Task: estimate the DFT (LDA) result for the (103) surface of ThWSi2 (Pnma).
Answer: vacuum work function 4.1 eV

Task: estimate the an optimally tuned hybrid result for O$_{16}$SiTi$_{7}$ (Pc).
Answer: calculated band gap 4.2 eV

Q: What does DFT (r2SCAN) give for a NiAs-type IrSb(10-10) slab?
A: The vacuum work function is 4.8 eV.

Task: estimate the DFT (r2SCAN) result for a BiCY$_{3}$(110) slab (Cmmm).
Answer: r²SCAN adsorption energy of H -1.01 eV

Task: estimate the DFT (r2SCAN) result for C$_{36}$NTi$_{30}$V$_{6}$ (Cm) (spin polarization neglected).
Answer: formation energy -0.9 eV/atom

Q: What does DFT (PBEsol) give for a dilute Ag solute in CN$_{4}$Ti$_{8}$ (P-4m2)?
A: The Ti-site substitutional solution enthalpy of Ag is 2.48 eV, the E$_{sol}$(Ag_Ti) at the solubility limit is 2.48 eV and the relaxation volume of Ag on the Ti site is 3.0 Å3.

Task: estimate the DFT (r2SCAN) result for the (130) surface of Mg2Co5B4 (Fmmm).
Answer: vacuum work function 4.0 eV

Task: estimate the DFT (r2SCAN) result for lanthanum tungsten nitride (R3c).
Answer: formation energy -1.2 eV/atom

Task: estimate the r2SCAN+rVV10 result for a Cd$_{2}$KSb$_{2}$(100) slab (P4/nmm).
Answer: vacuum work function 3.8 eV

Q: What does hybrid DFT (HSE06) give for La2Ti2O7 (Cmc21)?
A: The calculated band gap is 4.4 eV.
Experimentally, La2Ti2O7 (monoclinic perovskite, P21) has a band gap of 3.8 eV.

Q: What does r2SCAN+rVV10 give for UO$_{2}$(C$_{3}$H$_{12}$N$_{2}$)(SO$_{4}$)$_{2}$·H$_{2}$O (P2/c)?
A: The average volume per atom is 9 Å³ per atom.
Measurements on it find a volume of 9.48 Å³/atom (150 K, diffraction).

Q: What does the study of a defect (r2SCAN+rVV10, against HSE06's band edges, with one trapped carrier's self-interaction removed) give for a Ga$_\text{Ge}$ center in beta-germanium disulfide?
A: The defect formation energy E$_{f}$ (E$_{F}$ at midgap, most favorable chemical potentials) is 0.36 eV.

Task: estimate the PET-MAD, on structures that it relaxed and DFT didn't result for a Ca$_{2}$Mn$_{3}$O$_{8}$(31-1) slab (C2/m) (remark: on (31−1), C next to Mn, H to Mn and O).
Answer: MLIP activation barrier E$_{a}$ for CH$_{4}$ dissociation from the gas phase at MLIP-optimized geometries 1.25 eV, MLIP activation barrier E$_{a}$ for dissociation of adsorbed CH$_{4}$ at MLIP-optimized geometries 1.55 eV and transition-state energy for CH$_{4}$ dissociation (MLIP energies and geometries) 1.25 eV

Task: estimate the DFT (r2SCAN) result for interstitial O in MoNi2Rh (Pmm2).
Answer: binding energy of an extra oxygen atom to the host lattice 0.65 eV, effective volume of one added oxygen atom 8.3 Å3 and change in total magnetic moment of the cell on adding one O atom 0.91 μB

Task: estimate the DFT (r2SCAN) result for Hf3HgN (Cmcm).
Answer: shear modulus of elasticity 90 GPa and E-modulus 229 GPa

Q: What does HSE06, as a correction to r2SCAN+rVV10 give for a K$_{4}$O$_{4}$Th(110) slab (P-42$_{1}$c)?
A: The IP_HSE06 is 3.71 eV and the electron affinity χ of the lowest-energy surface calculated with HSE06 is 0.01 eV.

Q: What does r2SCAN+U give for Na$_{3}$Ni$_{2}$O$_{6}$Sb (C2/m)?
A: The density ρ is 5.17 g/cm3 and the energy above the lowest-energy combination of other phases is -49 meV/atom.

Q: What does DFT (r2SCAN) give for a neutral Al vacancy in LuAlO3 (Pnma)?
A: The vacancy-induced Δμ$_{tot}$ is 3 μB.

Task: estimate the the study of a defect (r2SCAN, against HSE06's band edges) result for a N$_\text{S}$ center in 15R-zinc sulfide (R3m).
Answer: defect formation energy E$_{f}$ (E$_{F}$ at midgap, most favorable chemical potentials) 1.46 eV

Q: What does r2SCAN+DMFT at 300 K with a fixed double counting give for Mn$_{2}$Nb (P6$_{3}$/mmc) (double counting: fixed, kelvin: 300)?
A: The magnetic-ion contribution to the states at the poorer edge of the DMFT gap (0 if there is no gap or a wide band sets it) is 0.00 %.

Task: estimate the DFT (r2SCAN) result for CaNiGe (P4/nmm).
Answer: net spin moment 0.0 Bohr magnetons per atom

Q: What does hybrid DFT (HSE06) give for AlO$_{6}$Y$_{3}$ (Cmc2$_{1}$)?
A: The average volume per atom is 13 Å³ per atom.

Task: estimate the r2SCAN+rVV10 result for BiS$_{3}$Sc (R3c).
Answer: average volume per atom 24 Å³ per atom

Task: estimate the DFT (r2SCAN) result for a Li$_{2}$N$_{5}$Ta$_{3}$(001) slab (C2/m).
Answer: surface energy 1.4 J/m2

Q: What does r2SCAN+rVV10 give for the (110) surface of La3GaO (Pm-3m)?
A: The vacuum work function is 2.5 eV.

Task: estimate the DFT (PBEsol) result for NiPrSi$_{2}$ (Cmcm) (remark: 4f moments left out).
Answer: net spin moment 0.0 Bohr magnetons per atom

Task: estimate the DFT (r2SCAN) result for a neutral V$_\text{N}$ center in HfN$_{6}$Zr$_{4}$ (C2/m).
Answer: vacancy-induced Δμ$_{tot}$ 0.00 μB

Q: What does r2SCAN+rVV10 give for MgSSe$_{2}$Zn$_{2}$ (Cmc2$_{1}$)?
A: The formation energy is -1.1 eV/atom.

Q: What does r2SCAN+rVV10 give for the (103) surface of LaPt2Si2 (P4/nmm)?
A: The vacuum work function is 4.0 eV.

Q: What does r2SCANh give for Be$_{8}$Cd$_{7}$O$_{16}$Sn (I-4)?
A: The average volume per atom is 10 Å³ per atom.

Q: What does r2SCAN, against HSE06's band edges give for a Li$_\text{Mg}$ center in magnesium oxide?
A: The trap depth of the deepest defect level, relative to the nearest band edge is 1.22 eV and the dopant acceptor ionization energy E$_{A}$ − E$_{V}$ is 1.22 eV.

Task: estimate the DFT (r2SCAN) result for Co$_{2}$GaNd$_{2}$ (Immm) (remark: 4f moments left out).
Answer: net spin moment 0.5 Bohr magnetons per atom